Simulation summary

We ran DFT (PBEsol) on Bi(Ge) in HfGeO₄ (hafnium germanate) (No. 65) (1 in 4) (remark: doubtful) and found that its total magnetic moment per cell is 0.248 μ_B and its largest single-site spin moment (m_max) is 0.048 μ_B.
We ran DFT-LDA on a nanosheet of α-tin(II) oxide (4 layers) and found that its electron affinity is 4.20 eV. When SnO (P4/nmm) is measured, the electron affinity is 3.8 eV (printed film about 4 nm thick, UPS).
When wurtzite aluminium arsenide(112̄0) (No. 186) (10.0 Å film) is calculated with DFT (PBEsol), the ⟨d_NN⟩ is 2.434 Å, the film thickness measured between the outermost atomic centers is 8.420 Å and the min. internuclear distance is 2.402 Å.
When SnSi₂(112̄0) (No. 156) (8.2 Å film, hydrogen-capped) is calculated with HSE06@PBE, the E_vac − E_VBM is 4.98 eV.
When a sheet of Mo4S5SeTe2 (Cm) (1 layer) is calculated with rev-vdW-DF2, the calculated energy gap is 1.42 eV.
We ran vdW-DF-cx on a sheet of Sn3PtSe8 (C2/m) (1 layer) and found that its calculated energy gap is 0.89 eV.
We ran PET-OMAD-S (machine-learned potential) on Zn₂AuV(110) (No. 123) (5.8 Å film) and found that its surface energy per unit area is 1.44 J/m2.
When NiPdPt₂Si₄ (No. 6) is calculated with DFT (PBEsol), the K_0 is 188 GPa.
When Ni₈Nb₃ (No. 12) is calculated with DFT (PBE), the mean Ni–neighbor distance (12 nearest neighbors) is 2.613 Å.
When a (001) surface slab of TiO₂ (titanium(IV) oxide) (about 9 Å thick, with S for the outermost O) is calculated with DFT-LDA, the E_vac − E_VBM is 6.34 eV.
When SnGe₂SeTe₂(112̄0) (No. 156) (8.3 Å film) is calculated with HSE06 hybrid DFT, the calculated smallest direct gap is 1.052 eV.
When Ru₂Mg₃(001) (No. 213) (3.5 Å film) is calculated with DFT (PBE), the density of states N(E) averaged over approximately E_F ± 0.2 eV is 1.018 states/eV per atom.
We ran HSE06 hybrid DFT on neutral V(Ga) (site 2 of 3) in Ga₃InN₄ (No. 156) (32-atom cell) and found that its calculated largest spacing between adjacent energy levels near the Fermi level is 1.345 eV, its calculated E_gap (HOMO-LUMO) is 0.000 eV, its total magnetic moment per cell is 2.999 μ_B and its largest single-site spin moment (m_max) is 0.529 μ_B. In experiments on Ga3InN4 (alloy, P63mc), the band gap is 2.55 eV (film, 105 nm, 295 K, optical transmission).
We ran r2SCAN meta-GGA on the (11-20) surface of MgHgSeTe (R3m) (4.4 Å film) and found that its calculated smallest direct gap is 2.189 eV.
We ran DFT-LDA on cubic boron monoarsenide(110) (No. 216) (5.1 Å film) and found that its work function Φ is 5.61 eV.
We ran DFT (PBE) on InHg(112̄0) (No. 166) (9.3 Å film) and found that its ⟨d_NN⟩ is 3.082 Å, its film thickness measured between the outermost atomic centers is 7.514 Å and its min. internuclear distance is 3.048 Å.
When Mg₂Ca (No. 194) is calculated with DFT (PBEsol), the volume per atom is 27.6 Å^3/atom. As measured, Mg2Ca (P63/mmc) has a volume of 28.62 Å³/atom (diffraction).
We ran DFT (PBEsol) on Sn₂GeSeTe₂(112̄0) (No. 156) (6.4 Å film) and found that its electron affinity is 4.23 eV.
When ScLuGe₂O₇ (No. 5) is calculated with DFT (PBE), the mean Ge–neighbor distance (4 nearest neighbors) is 1.772 Å.
We ran DFT (PBEsol) on Au substituting for Pt in K2PtC2 (P-3m1) (1 in 6) (remark: doubtful) and found that its substitution energy E_sub is 0.76 eV.
We ran DFT (PBEsol) on SiGe (No. 15) and found that its calculated largest spacing between adjacent energy levels near the Fermi level is 0.433 eV and its calculated E_gap (HOMO-LUMO) is 0.433 eV. Experiment gives Si0.5Ge0.5 (alloy, amorphous) an optical gap of 1.43 eV (film, hydrogenated a-Si,Ge:H, about 50 at.% Ge, magnetron sputtered, Tauc plot).
When P(S) (next to 1 Nb and 2 W) in a sheet of WNbS₄ (12.5% P) is calculated with r2SCAN meta-GGA (remark: doubtful), the work function Φ is 5.99 eV.
We ran DFT-LDA on Ga₅CoY (No. 123) and found that its density of states N(E) averaged over approximately E_F ± 0.4 eV is 0.347 states/eV per atom.
When Br(Se) in Ca₂RbAsSe (No. 119) (1 in 5) is calculated with r2SCAN meta-GGA, the lattice parameter along the a axis is 5.033 Å, the length of lattice vector c is 16.19 Å, the doped-site bond distance d_avg, averaged over the 2 nearest neighbours is 2.886 Å and the atomic volume change ΔΩ/Ω_0 is 0.996 %.